DFT results

PtPdNi2Ge4 (platinum palladium nickel germanide) (No. 6), strained +1.5% in shear between [100] and [010] | vdW-DF-cx | D(E) averaged from about 0.2 eV below to about 0.2 eV above EF: 0.348 states/eV per atom
Mo-Co compound MoCo2 (No. 227), lattice parameters set to NbCo2 values | DFT-LDA | D(E) averaged from about 0.2 eV below to about 0.2 eV above EF: 1.835 states/eV per atom | degree of spin polarisation around EF: -12.44 % | maximum spin magnetic moment on a single atom: 0.396 μB
NbCrGe (niobium chromium germanide) (No. 189), [0001] axis strained uniaxially by +1.5% | DFT (PBEsol) | D(E) averaged from about 0.2 eV below to about 0.2 eV above EF: 0.589 states/eV per atom | strain-induced change in total energy: 1.593 meV atom⁻¹ | σ_uniaxial (tensile > 0): 2.409 GPa
SnGe3 (tin germanide) (No. 115), +2% biaxial strain parallel to (100) | PW91 | D(E) averaged from about 0.2 eV below to about 0.2 eV above EF: 0.087 states/eV per atom
L12 ScPt3 (No. 221) | DFT (PBEsol) | D(E) averaged from about 0.2 eV below to about 0.2 eV above EF: 0.670 states/eV per atom | avg. Fermi velocity vF: 3.938 10⁵ m/s
Ti2SSe3 (P3m1), on the lattice of Mo2SSe3 | PBE+D3(BJ) | D(E) averaged from about 0.2 eV below to about 0.2 eV above EF: 0.371 states/eV per atom
rock-salt tin monoarsenide (No. 225), strained +2.4% in shear between [110] and [001] | DFT (PBE) (remark: doubtful) | D(E) averaged from about 0.2 eV below to about 0.2 eV above EF: 0.349 states/eV per atom
chromium(III) nitride (No. 225), lattice parameters set to NbN values | PW91 | D(E) averaged from about 0.2 eV below to about 0.2 eV above EF: 0.699 states/eV per atom | avg. Fermi velocity vF: 2.252 10⁵ m/s | degree of spin polarisation around EF: 78.24 % | maximum spin magnetic moment on a single atom: 2.658 μB [measured: unstrained CrN (Fm-3m): ordered moment = 2.4 μB (for Cr, in the orthorhombic phase below the Néel point, by neutron diffraction)]